Q: What does PET-MAD-S 1.6 (machine-learned potential) give for the zirconium oxide Zr₃O (R3̄c) (+1.5% uniaxial strain along [0001])?
A: The volume per atom is 18.1 Å³/atom.
Experimentally, unstrained Zr3O (R-3c) has a volume of 17.83 Å³/atom (diffraction).

Task: estimate the MEAM (force field) result for tetrataenite (NiFe) (+2% biaxial strain in the (110) plane).
Answer: total energy per atom referenced to zero strain 5.672 meV per atom and mean in-plane stress σ∥ (positive = tensile) 3.881 GPa

Q: What does DFT (PBEsol) give for tetragonal HfO₂ (-3.6% biaxial strain in the (100) plane, other dimensions held) (remark: doubtful)?
A: The harmonic mean of the directional hole effective masses is 0.974 m0.

Q: What does r2SCAN meta-GGA give for the strontium ruthenium arsenide SrRu₂As₂ (I4/mmm) (-3% uniaxial strain along [100])?
A: The frequency of the lowest Γ-point optical mode (negative values denote imaginary frequencies) is 90.82 cm-1.

Q: What does optB86b-vdW give for Al₄PAs₂Sb (Cm) (remark: doubtful)?
A: The average electron effective mass is 0.35 m0.

Task: estimate the LAK result for the Ti-Ta-Al compound TiTaAl₆ (Cmmm) (remark: doubtful: it includes the strain energy of another functional's geometry).
Answer: formation enthalpy -0.40 eV/atom

Task: estimate the DFT (PBEsol) result for the potassium tantalum bismuth oxide K₂TaBiO₆ (Amm2) (remark: without LO-TO splitting).
Answer: highest optical phonon frequency at Γ 700 cm-1

Task: estimate the DFT (PBEsol) result for monoclinic CoSb2 (P21/c) (+3% biaxial strain in the (001) plane).
Answer: unit cell dimension a 6.632 Å, lattice parameter b 6.511 Å, lattice parameter c 6.463 Å, ρ 8.219 g cm⁻³, average nearest-neighbor distance ⟨dNN⟩ 2.519 Å and shortest bond length from Co to its first coordination sphere 2.494 Å
When CoSb2 (P21/c) is measured, a = 6.508, b = 6.388, c = 6.543 Å (powder, on the paper's own axes). When unstrained CoSb2 (P21/c) is measured, the density is 8.34 g/cm³ (300 K).

Q: What does GW (G0W0 from PBE) give for In3P2As (P3m1)?
A: The calculated Eg^dir is 0.655 eV.

Q: What does DFT (PBE) give for the cadmium zinc oxide Cd₂Zn₃O₅ (R3m)?
A: The unit cell dimension a is 3.391 Å, the lattice parameter c is 42.58 Å, the ρ is 5.887 g cm⁻³, the average nearest-neighbor distance ⟨dNN⟩ is 2.033 Å, the shortest bond length from O to its first coordination sphere is 1.967 Å and the longest O–neighbour distance in the first coordination sphere is 2.229 Å.

Q: What does HSE06 hybrid DFT give for the tungsten molybdenum silicide WMo₂Si₆ (C222) (-4.5% uniaxial strain along [010], other dimensions held)?
A: The calculated Eg^dir is 1.058 eV.

Task: estimate the DFT-LDA result for GeSi₅ (I4̄m2) (remark: without LO-TO splitting).
Answer: highest optical phonon frequency at Γ 506 cm-1

Q: What does DFT (PBE) give for Ge₄Si₅C₅ (Cm) (-3.6% uniaxial strain along [100])?
A: The volume per atom is 13.8 Å³/atom.

Task: estimate the DFT-LDA result for a two-dimensional (2D) nanosheet of SnGeSeTe (remark: doubtful).
Answer: electron affinity χ 3.66 eV

Q: What does DFT-LDA give for the scandium aluminum arsenide ScAlAs₂ (P3m1)?
A: The incompressibility is 66 GPa.

Task: estimate the MACE-MPA-0 (machine-learned potential) result for PtNi₃GeSi₃ (Pm) (+1% uniaxial strain along [100]).
Answer: total energy per atom referenced to zero strain 0.530 meV per atom and uniaxial tensile stress (negative in compression) 1.274 GPa

Q: What does PET-OMat-S+D3(BJ) (machine-learned potential) give for W3MoSe4Te4 (Pmm2) (-3% uniaxial strain along [001])?
A: The volume per atom is 22.1 Å³/atom.

Q: What does PBE+D3 give for a two-dimensional (2D) nanosheet of Bi₃SbS₃Te₃?
A: The average electron effective mass is 0.12 m0.

Task: estimate the rev-vdW-DF2 result for SnC (Pmma).
Answer: volume per atom 18.6 Å³/atom

Q: What does r2SCAN meta-GGA give for the magnesium zinc oxide Mg₂ZnO₃ (P3̄m1)?
A: The volume per atom is 9.4 Å³/atom.

Q: What does PET-OMat-S (machine-learned potential) give for the potassium tantalum bismuth oxide K₃TaBi₂O₉ (P4/mmm) (remark: without LO-TO splitting)?
A: The highest optical phonon frequency at Γ is 672 cm-1.

Q: What does DFT (PBE) give for the Pt-Cu-Al compound PtCuAl₂ (P3m1)?
A: The volume per atom is 15.0 Å³/atom.

Task: estimate the PW91 result for W₂Co₂CS (Pmn2₁) (+3% uniaxial strain along [010]).
Answer: electronic density of states near the Fermi level (within about 0.4 eV) 0.580 states/eV per atom

Task: estimate the rev-vdW-DF2 result for the mercury bromide HgBr (I4/mmm).
Answer: frequency of the lowest Γ-point optical mode (negative values denote imaginary frequencies) 33.77 cm-1

Task: estimate the DFT (PBE) result for cubic KTaO₃.
Answer: formation enthalpy -2.66 eV/atom
Experimentally, it has a formation enthalpy of -1408 kJ/mol (perovskite, powder, calorimetry).

Task: estimate the MACE-MPA-0 (machine-learned potential) result for the scandium indium nitride ScInN₂ (R3̄m) (-4.5% uniaxial strain along [0001], other dimensions held).
Answer: total energy per atom referenced to zero strain 22.72 meV per atom and uniaxial tensile stress (negative in compression) -14.11 GPa

Q: What does GFN1-xTB (tight binding) give for GeSi5C6 (P3m1)?
A: The average electron effective mass is 0.43 m0.

Q: What does SevenNet-l3i5 (machine-learned potential) give for Pb2AlBiO6 (Fm-3m)?
A: The frequency of the lowest Γ-point optical mode (negative values denote imaginary frequencies) is -171.9 cm-1.

Task: estimate the DFT (PBEsol) result for the indium gallium oxide InGaO₃ (Cm) (-2.4% biaxial strain in the (010) plane, other dimensions held).
Answer: average nearest-neighbor distance ⟨dNN⟩ 1.924 Å, shortest bond length from In to its first coordination sphere 1.993 Å and longest In–neighbour distance in the first coordination sphere 2.197 Å

Task: estimate the HSE06@PBE result for a two-dimensional (2D) nanosheet of BiSbS₃ (+0.75% uniaxial strain in its plane, at right angles to a shortest lattice vector) (remark: doubtful).
Answer: electron affinity χ 5.00 eV

Task: estimate the r2SCAN meta-GGA result for CsGeI₃ (P4/mbm) (remark: doubtful: differences from other cells or methods may come from unequal k-meshes, smearings or other settings).
Answer: volume per atom 42.2 Å³/atom
Experimentally, CsGeI3 (R3m) has a volume of 42.79 Å³/atom (293 K, diffraction).

Q: What does PBE+D3(BJ) give for the Au-Ag-Sn compound Au₂AgSn (P6̄m2)?
A: The electronic density of states near the Fermi level (within about 0.2 eV) is 0.468 states/eV per atom and the average band velocity magnitude at EF is 7.826 10⁵ m/s.